| compound | symmetry | method | average volume per atom [Å³ per atom] | experimental value |
|---|---|---|---|---|
| Pd₃Te₄ | Fd3̄m | r2SCAN | 25.4 | - |
| tetragonal bismuth oxyiodide | - | r²SCAN+rVV10 | 24.5 | volume = 24.16 Å³/atom (diffraction) |
| NiAlBO4 | Pnma | r²SCAN+U | 8.6 | - |
| V₂W₃O₁₄ | P2/c | r²SCAN+U | 13.7 | - |
| tungsten sulfoselenide | P6̄m2 | r²SCAN+rVV10 | 19.3 | - |
| wurtzite manganese selenide | - | r2SCAN | 25.0 | volume = 24.70 Å³/atom (diffraction) |
| MgBe₂H₆ | P3̄1m | HSE06 | 6.8 | - |
| MoO(SO₄) | P1̄ | r²SCAN+U | 12.6 | - |